[DFT (PBE)] Au2CrO4 in I41/amd: calculated minimum vertical gap between the valence and conduction bands = 0.71 eV
[DFT (PBE)] chalcopyrite ZnSnP2 in I-42d: calculated minimum vertical gap between the valence and conduction bands = 0.68 eV [experimental value: band gap 1.69 eV (295 K, band-to-band photoluminescence)]
[r2SCANh] Cu8B24S13 in P1: calculated minimum vertical gap between the valence and conduction bands = 1.94 eV, crystallographic density Dx = 3.49 g/cc
[r2SCANh] BiGaO3 in R3c: calculated minimum vertical gap between the valence and conduction bands = 4.50 eV, crystallographic density Dx = 9.01 g/cc, E_compound − E_competing phases = 58 meV per atom
[DFT (r2SCAN)] PbCuBS3 in C2/m: calculated minimum vertical gap between the valence and conduction bands = 1.76 eV
[DFT (PBE)] Ba2MnTaO6 in I4/mmm: calculated minimum vertical gap between the valence and conduction bands = 0.94 eV
[hybrid DFT (HSE06)] KZnAs in P-6m2: calculated minimum vertical gap between the valence and conduction bands = 1.08 eV, crystallographic density Dx = 3.68 g/cc, E_compound − E_competing phases = 10 meV per atom
[hybrid DFT (HSE06)] cubic Li3Bi in Fm-3m: calculated minimum vertical gap between the valence and conduction bands = 1.66 eV, crystallographic density Dx = 5.16 g/cc [experimental value: density 4.98 g/cm³ (cubic)]
[hybrid DFT (HSE06)] YHfNbO6 in Pc: calculated minimum vertical gap between the valence and conduction bands = 4.99 eV
[hybrid DFT (HSE06)] NiAlO3 in R3: calculated minimum vertical gap between the valence and conduction bands = 1.96 eV
[hybrid DFT (HSE06)] MgAl2S4 in Pmn21: calculated minimum vertical gap between the valence and conduction bands = 4.27 eV [experimental value: MgAl2S4 (Pnma): band gap 4.14 eV (single crystal, 300 K, optical energy gap)]
[HSE06+D3] BaHfI6 in P312: calculated minimum vertical gap between the valence and conduction bands = 3.06 eV, crystallographic density Dx = 5.08 g/cc, E_compound − E_competing phases = 72 meV per atom
[hybrid DFT (HSE06)] Rb3TaS4 in I-43m: calculated minimum vertical gap between the valence and conduction bands = 3.56 eV
[hybrid DFT (HSE06)] CsSbBr6 in C2/c: calculated minimum vertical gap between the valence and conduction bands = 2.06 eV
[hybrid DFT (HSE06)] Na2LiPS4 in I-42m: calculated minimum vertical gap between the valence and conduction bands = 3.48 eV, crystallographic density Dx = 2.20 g/cc, E_compound − E_competing phases = 24 meV per atom
[DFT (r2SCAN)] YOBr in R-3m: calculated minimum vertical gap between the valence and conduction bands = 4.69 eV